Calculated properties

ZrHfS4 (space group #164), -1.5% uniaxial deformation along [1-100] | PBE+D3(BJ) | a-axis length 3.577 Å | c-axis lattice parameter 22.99 Å | crystal density 5.138 g/cm^3 | mean nearest-neighbour distance 2.534 Å | smallest first-neighbour distance of zirconium 2.541 Å | maximum distance from Zr to its first-shell neighbors 2.553 Å
Sr3SiSe (space group #156), 4 GPa | DFT-PBE (remark: without LO-TO splitting) | highest optical phonon frequency at Γ 300 cm^-1
Mo2PtSe2Te4 (space group P3m1) | DFT-PBEsol | near-Fermi-level density of states (DOS, window half-width ≈ 0.2 eV) 0.456 states/eV per atom
BiAuNF (space group #156) | revPBE+D3(BJ) | near-Fermi-level density of states (DOS, window half-width ≈ 0.2 eV) 0.422 states/eV per atom | average Fermi velocity 5.887 10⁵ m/s
Sc2AlN3 (space group C2/m) | DFT (LDA) (remark: doubtful: it includes the strain energy of another functional's geometry) | enthalpy of formation -2.06 eV per atom
KNbCl6 (potassium hexachloroniobate(V)) (space group #4) | PBE0 | calculated bandgap 4.04 eV
MoWS2Te2 (space group #187), 2 GPa | r2SCAN+rVV10 | average volume per atom 20.7 Å³/atom
Zr7C3N4 (space group #12), (001) in-plane biaxial strain of +0.8% | MACE-MPA-0 (machine-learned potential) | E_strained − E_unstrained 2.701 meV/atom | average of the two in-plane principal stresses (tension taken as positive) 4.255 GPa
TiAlGeN (space group #187), (0001) in-plane biaxial strain of -2% | rev-vdW-DF2 | E_strained − E_unstrained 8.645 meV/atom | average of the two in-plane principal stresses (tension taken as positive) -4.446 GPa
AlScY2O6 (space group #123) | DFT-PBEsol | enthalpy of formation -3.22 eV per atom
Ge2InSb3Se8 (space group #21) | DFT-PBE | near-Fermi-level density of states (DOS, window half-width ≈ 0.4 eV) 0.295 states/eV per atom
Zn3MgO4 (space group #156), (0001) in-plane biaxial strain of +2.4% | PBE0+D3(BJ) | calculated lowest direct band-gap energy E_dir 3.512 eV; vs experiment: Mg0.25Zn0.75O (alloy, wurtzite, P63mc): band gap 3.8 eV (film, 300 K, optical absorption)